Calculated properties

According to r2SCAN+U+rVV10, orthorhombic tantalum oxyphosphate in P2_12_12_1 (non-spin-polarized) has a volume of 14 Å³ per atom. When TaO(PO4) (P21/c) is measured, the volume is 14.08 Å³/atom (diffraction). At the r2SCAN level, tetragonal ordered CdTe0.5Se0.25S0.25 in I-4 shows a volume of 31 Å³ per atom. At the HSE06 level, monoclinic Cu2CdGeTe3S in Cm shows a volume of 26 Å³ per atom. According to r2SCAN, tetragonal Mn3Pd7 in I4/mmm has a volume of 15 Å³ per atom. According to r2SCAN+U, Mn2HfO6 in Pbcn has a volume of 10 Å³ per atom. At the r2SCAN+rVV10 level, tetragonal tantalum tetratelluride in P4/mcc shows a volume of 29 Å³ per atom. Measurements on TaTe4 (P4cc) find a volume of 28.89 Å³/atom (diffraction). According to r2SCAN, trigonal Mg3Se2S in P-3m1 has a volume of 20 Å³ per atom. According to r2SCAN, cubic Mn3Co2 in P4_132 has a volume of 13 Å³ per atom. According to r2SCAN, tetragonal TaCuGa2 in P4/mmm has a volume of 15 Å³ per atom. According to r2SCAN+rVV10, 2H delafossite silver aluminate has a volume of 11 Å³ per atom. Experimentally, it has a volume of 11.09 Å³/atom (diffraction). According to r2SCAN, Hf5Sn3 in P63/mcm has a volume of 22 Å³ per atom. Experiment gives it a volume of 21.79 Å³/atom (diffraction). According to r2SCAN+rVV10, chalcopyrite lithium gallium telluride has a volume of 29 Å³ per atom. At the r2SCAN level, TaCoSi in Pnma shows a volume of 13 Å³ per atom. At the r2SCAN level, Ti3V in Pmmn (no spin) shows a volume of 16 Å³ per atom. According to r2SCAN, ilmenite-type silver antimonate has a volume of 14 Å³ per atom. Experiment gives AgSbO3 (Fd-3m) a volume of 13.44 Å³/atom (298 K, diffraction). At the r2SCAN level, SmFe2H6 in P6/mmm shows a volume of 8 Å³ per atom. According to r2SCAN+rVV10, monoclinic BaCuTeF in P2_1/m has a volume of 23 Å³ per atom. According to r2SCAN, tetragonal Zr4WC4 in I4/m has a volume of 14 Å³ per atom. According to r2SCAN+rVV10, tetragonal Ga2TeS2 in I4_1md has a volume of 25 Å³ per atom. According to r2SCAN+U, Li2VF6 in P42/mnm has a volume of 10 Å³ per atom. According to r2SCAN, VWO4 in Pbcn has a volume of 10 Å³ per atom. At the r2SCAN+U level, triclinic LaNiO2(O2) in P-1 shows a volume of 13 Å³ per atom. According to HSE06, CoAl2F9 in P-3m1 has a volume of 12 Å³ per atom. At the r2SCAN level, YFe5B2 in Immm shows a volume of 12 Å³ per atom.